Calculations on Cd₃Al₂O₆ [I4/mmm, #139] (at 6 GPa) with vdW-DF3-opt2 yield a cell volume per atom of 11 Å^3/atom.
With PBEsol+D3, we obtain for MgZn2N2 [P-3m1] (+2% biaxial strain in the (0001) plane) a cell volume per atom of 11 Å^3/atom.
Calculations on ScCu2 [P6/mmm] with DFT-LDA yield a cell volume per atom of 14 Å^3/atom.
With r2SCAN+rVV10+SOC, we obtain for PtIr2Si4 [R-3m] (at 3 GPa) a cell volume per atom of 15 Å^3/atom.
Calculations on ZnHfS₂O [Cc, #9] with vdW-DF3-opt2 yield a cell volume per atom of 17 Å^3/atom.
As measured, InTaO4 (P2/c) has a volume of 11.98 Å³/atom (diffraction). With r2SCAN+rVV10, we obtain for InTaO4 [C2/m] a cell volume per atom of 14 Å^3/atom.
Calculations on TaW₂MoP₄ [P3m1, #156] with optB86b-vdW yield a cell volume per atom of 15 Å^3/atom.
With GGA-PBEsol, we obtain for ScSbO4 [P21/c] a cell volume per atom of 12 Å^3/atom.